DFT results

* GdGa3O6 in No. 8, +3.6% biaxial (001) strain at constant perpendicular cell length: DFT-PBE net moment 0.7 μB/atom
* ScNiBi in No. 216, using the YNiBi cell parameters: DFT-PBE net moment 0.0 μB/atom
* Mn7Rh2AgO12 in No. 5: PBE+U net moment 1.5 μB/atom
* Li2Mn3VO8 in No. 166: PBE+U net moment 0.9 μB/atom
* Mn2FePtNi4 in No. 25, (010) in-plane biaxial strain of -1.5%: DFT-PBEsol net moment 1.2 μB/atom
* rock-salt MnTe in Fm-3m: DFT-r2SCAN (remark: not the ground state) net moment 2.5 μB/atom
* YBiCr2O6 in R3: DFT-r2SCAN net moment 0.6 μB/atom
* Bi2RuScO6 in No. 146: rSCAN net moment 0.1 μB/atom
* FeTaP2I2 in No. 187: DFT (LDA) net moment 0.2 μB/atom
* MnZn3 in No. 221: DFT-PBEsol (remark: not the ground state) net moment 0.6 μB/atom
* GdFe4Zn4Al4 in No. 139: PBE+U net moment 0.0 μB/atom
* Ni4TiGeO8 in No. 216: mBJ (remark: not the ground state) net moment 0.6 μB/atom
* Cs2Ni2Cl3I3 in Cm: DFT-HSE06 net moment 0.4 μB/atom
* Ta2RuCo in No. 123: DFT-PBE (remark: not the ground state) net moment 0.4 μB/atom
* Sr3CdMn4O8 in No. 47: DFT-r2SCAN net moment 1.0 μB/atom
* Ba2AlVSe6 in No. 123: DFT-PBE net moment 0.1 μB/atom
* CrNiSe2 in No. 164, +1.6% strain along [1-100], no Poisson relaxation: DFT-r2SCAN net moment 0.5 μB/atom
* HfVN2 in No. 123, ferromagnetic: DFT-PBE net moment 0.3 μB/atom
* ReCl6 in R-3, at 4 GPa: DFT-r2SCAN net moment 0.1 μB/atom
* LuNi5 in No. 191, (11-20) in-plane biaxial strain of -2.4%: DFT-PBEsol net moment 0.2 μB/atom
* K2MgNiF6 in No. 225, 5 GPa: DFT-PBE net moment 0.2 μB/atom
* FeV4TaO12 in No. 65: DFT-r2SCAN (remark: not the ground state) net moment 0.4 μB/atom
* TiFePd in No. 74: DFT-PBE (remark: doubtful) net moment 0.4 μB/atom
* MnCo3Ni in No. 160, 6 GPa: AM05 net moment 0.7 μB/atom
* Fe2Sb in No. 129: DFT-PBE (remark: not the ground state) net moment 0.0 μB/atom
* NiO in Fm-3m: RPBE (remark: not the ground state) net moment 0.9 μB/atom
* HgBa2FeO4 in No. 123: RPBE+U net moment 0.5 μB/atom
* Fe2CoNiB4 in No. 6, (100) in-plane biaxial strain of -1.5%: DFT-PBE net moment 0.2 μB/atom
* ZrCr3N4 in No. 65, 3 GPa: DFT-r2SCAN net moment 1.1 μB/atom
* Mn2Fe2PtNi5 in P4mm, -1% uniaxial strain along [001]: DFT-PBEsol net moment 1.6 μB/atom
* Mo2ReS6 in No. 156, 1.5 GPa: PBE+D3(BJ) (remark: doubtful) net moment 0.0 μB/atom
* CuAl2-type CrSb2, antiferromagnetic order between adjacent (100) planes: WC net moment 0.0 μB/atom; vs observed: CrSb2 (I4/mcm): saturation moment per atom = 0.4 μB (saturation moment)